We ran LDA on Bi₃Zn₄K (P4/mmm) and found that its average DOS within approximately ±0.2 eV of the Fermi level is 0.175 states/eV per atom.
When TaCo3 (P63/mmc) is calculated with LDA, the average DOS within approximately ±0.2 eV of the Fermi level is 0.967 states/eV per atom.
We ran r²SCAN on UFeGa (P-62m) (+2.4% uniaxial strain along [0001]) (remark: doubtful) and found that its average DOS within approximately ±0.2 eV of the Fermi level is 1.222 states/eV per atom, its spin polarisation in the vicinity of the Fermi level is 47.65 % and its largest local spin magnetic moment μ_spin is 2.091 μB.
We ran HSE on Sr2RuS4 (I4/mmm) (at 1 GPa) and found that its average DOS within approximately ±0.2 eV of the Fermi level is 0.255 states/eV per atom.
We ran r²SCAN on Mn₃Si (Fm-3m) (+0.5% biaxial strain in the (001) plane) and found that its average DOS within approximately ±0.2 eV of the Fermi level is 0.572 states/eV per atom, its average Fermi velocity is 2.634 10⁵ m/s, its spin polarisation in the vicinity of the Fermi level is 59.88 % and its largest local spin magnetic moment μ_spin is 2.872 μB. Experimentally, unstrained Mn3Si (Fm-3m) has an ordered moment of 1.72 μB (single crystal, for Mn, single-crystal neutron diffraction).
When MnPtGe (P63/mmc) is calculated with LDA, the average DOS within approximately ±0.2 eV of the Fermi level is 0.687 states/eV per atom, the spin polarisation in the vicinity of the Fermi level is -18.33 %, the largest local spin magnetic moment μ_spin is 3.088 μB and the μ_orb of the most magnetic element is 0.019 μB.
When Co₃BaO₄ (Cmmm) is calculated with AM05, the average DOS within approximately ±0.2 eV of the Fermi level is 0.975 states/eV per atom, the spin polarisation in the vicinity of the Fermi level is -79.88 % and the largest local spin magnetic moment μ_spin is 1.490 μB.
When InZnPO (Pmc2₁) is calculated with WC, the average DOS within approximately ±0.2 eV of the Fermi level is 0.082 states/eV per atom.
We ran r²SCAN on Ti₄Zr₂GeAs₂ (Amm2) (+1% biaxial strain in the (001) plane) (remark: doubtful: the average over energy may be far from the value at the Fermi level itself, and can even change the other way) and found that its average DOS within approximately ±0.2 eV of the Fermi level is 0.411 states/eV per atom.
We ran MVS on Mo₄TaZr (Cmmm) (+3.6% shear strain between [010] and [001]) and found that its average DOS within approximately ±0.2 eV of the Fermi level is 0.523 states/eV per atom.
When NiCo₅MoTa (P4/mmm) is calculated with r2SCAN+SOC, the average DOS within approximately ±0.2 eV of the Fermi level is 0.371 states/eV per atom, the largest local spin magnetic moment μ_spin is 0.579 μB and the maximum absolute local orbital moment is 0.019 μB.
We ran HSEsol on Pt₃Fe₄Mn (Pmm2) (remark: not the ground state; doubtful: this method may have relaxed the cell to another structure than the given one) and found that its average DOS within approximately ±0.2 eV of the Fermi level is 0.263 states/eV per atom, its spin polarisation in the vicinity of the Fermi level is -17.00 % and its largest local spin magnetic moment μ_spin is 4.042 μB.
When Cu₂AgNi (P2/m) is calculated with GGA-PBEsol, the average DOS within approximately ±0.2 eV of the Fermi level is 0.521 states/eV per atom and the average Fermi velocity is 5.013 10⁵ m/s.
We ran LAK on CuAuTe (Cmcm) and found that its average DOS within approximately ±0.2 eV of the Fermi level is 0.080 states/eV per atom.
We ran vdW-DF-C09 on AlHfGe (Cmcm) (+1.5% biaxial strain in the (001) plane, other dimensions held) and found that its average DOS within approximately ±0.2 eV of the Fermi level is 0.427 states/eV per atom.
We ran LDA on Ge₃TeSSe₄ (P3m1) (on the lattice of Pt3TeSSe4) (remark: doubtful: it relaxed to a cell whose proportions differ from the given one's by over 8%) and found that its average DOS within approximately ±0.2 eV of the Fermi level is 0.448 states/eV per atom.